DFT results

Task: estimate the vdW-DF-cx result for an ultrathin sheet of germanium disulfide (+3% uniaxial strain in its plane, at right angles to a shortest lattice vector).
Answer: valence band maximum below the vacuum level 5.3 eV

Task: estimate the SevenNet-0 (machine-learned potential) result for L10 iron platinum (space group P4/mmm).
Answer: V/N 14 Å³/atom
Experimentally, FePt (P4/mmm) has a volume of 13.80 Å³/atom (diffraction).

Q: What does PET-MAD-S 1.6 (machine-learned potential) give for beryllium (space group P63/mmc) (remark: without LO-TO splitting)?
A: The highest phonon wavenumber at q = 0 (without LO–TO splitting) is 659 cm-1.

Q: What does DFT-PBEsol give for an ultrathin sheet of manganese(II) iodide (-2% uniaxial strain along a shortest lattice vector) (remark: doubtful)?
A: The conduction-band effective mass is 0.86 m_0.

Task: estimate the PBE+U result for Mn2Bi2Pb4O13 (space group Imm2).
Answer: V/N 15 Å³/atom

Task: estimate the PBE+D3(BJ) result for AlVAs2I2 (space group Amm2) (-1.5% uniaxial strain along [100]).
Answer: cell parameter a 12.01 Å, b 3.840 Å, c-axis length 6.441 Å, theoretical density 5.386 g cm⁻³, mean NN distance 2.672 Å and min. Al–1NN distance 2.547 Å

Q: What does LAK give for RuVO4 (space group Cmmm)?
A: The DOS near EF (about ±0.2 eV) is 0.512 states/eV per atom.

Q: What does DFT-PBE give for YScSb4 (space group Amm2) (at 0.5 GPa)?
A: The maximum distance from Sb to its first-shell neighbors is 3.775 Å and the volumetric strain is -0.863 %.

Q: What does PET-OMat-S (machine-learned potential) give for Fe2WMoO8 (space group P2) (+1.6% biaxial strain in the (010) plane, other dimensions held)?
A: The E_strained − E_unstrained is 5.556 meV per atom and the half-trace of the in-plane stress tensor (compression negative) is 4.538 GPa.

Q: What does PET-MAD-S 1.6 (machine-learned potential) give for Ca3PbF8 (space group P4/mmm)?
A: The elastic constant C44 is 30.93 GPa, the isotropic Poisson ratio (VRH) is 0.302, the isotropic aggregate VP is 5.330 km/s, the isotropic aggregate VS is 2.839 km/s and the Debye temperature ΘD from the average sound velocity is 387.8 K.

Q: What does DFT-PBEsol give for RuIr2TaO8 (space group Cmm2)?
A: The theoretical density is 10.09 g cm⁻³, the mean NN distance is 1.974 Å, the cell parameter a is 6.436 Å, the b is 6.556 Å, the c-axis length is 6.196 Å and the average of the 6 shortest interatomic distances from the Ta site is 1.987 Å.

Task: estimate the Stillinger-Weber (force field) result for Zn4S3Se (space group P3m1) (+1% biaxial strain in the (0001) plane).
Answer: E_strained − E_unstrained 1.582 meV per atom and half-trace of the in-plane stress tensor (compression negative) 1.239 GPa

Task: estimate the DFT-PBEsol result for ordered AlAs0.5Sb0.5 (space group P3m1).
Answer: heat of formation -0.2 eV/atom

Task: estimate the GW (G₀W₀@PBE) result for ordered Ge0.125Si0.875 (space group P-4m2) (-1% biaxial strain in the (001) plane).
Answer: computed bandgap 0.9 eV

Q: What does DFT-PBE give for Hf6C5 (space group C2/m)?
A: The DOS near EF (about ±0.4 eV) is 0.225 states/eV per atom.

Q: What does DFT (r2SCAN) give for MoPt2Si3 (space group Pmc21) (+3% uniaxial strain along [100], other dimensions held)?
A: The mean NN distance is 2.452 Å, the min. Si–1NN distance is 2.395 Å and the maximum distance from Si to its first-shell neighbors is 2.780 Å.

Q: What does DFT-PBE give for Mg4CGe (space group P4/mmm)?
A: The heat of formation is 0.1 eV/atom.

Q: What does rigid-ion Morse (force field) give for zinc oxide (space group P63mc)?
A: The elastic constant C44 is 35.62 GPa, the isotropic Poisson ratio (VRH) is 0.382, the isotropic aggregate VP is 5.922 km/s, the isotropic aggregate VS is 2.584 km/s and the Debye temperature ΘD from the average sound velocity is 383.2 K.
Experimentally, ZnO (hexagonal, P63mc) has a Poisson's ratio of 0.358 (293 K, polycrystal average from single-crystal data). Experimentally, ZnO (wurtzite, P63mc) has a Debye temperature of 416 K (extrapolated to 0 K). Experimentally, ZnO (zincite, P63mc) has a longitudinal speed of sound of 6.4 km/s and a transverse speed of sound of 2.95 km/s.

Q: What does PBE0@PBE give for an ultrathin sheet of CdTeMoO6 (+1.5% uniaxial strain in its plane, at right angles to a shortest lattice vector)?
A: The computed bandgap is 5.4 eV.

Q: What does DFT-PBE give for an ultrathin sheet of ordered In0.5Ga0.5Se (remark: doubtful)?
A: The E_vac − E_CBM is 4.3 eV.

Q: What does PET-MAD-S 1.6+D3(BJ) (machine-learned potential) give for ordered SnS0.5Se1.5 (space group P3m1)?
A: The V/N is 25 Å³/atom.

Q: What does PBE0@PBE give for InAlPAs (space group R3m) (-1% biaxial strain in the (0001) plane)?
A: The computed bandgap is 2.2 eV.

Q: What does rSCAN give for Sc4HfGeSi2O14 (space group Cm) (on the lattice of In4HfGeSi2O14)?
A: The computed bandgap is 4.7 eV.

Q: What does PET-OMat-S+D3(BJ) (machine-learned potential) give for alumina (space group R-3)?
A: The V/N is 9 Å³/atom.
When Al2O3 (R-3c) is measured, the volume is 8.47 Å³/atom (diffraction).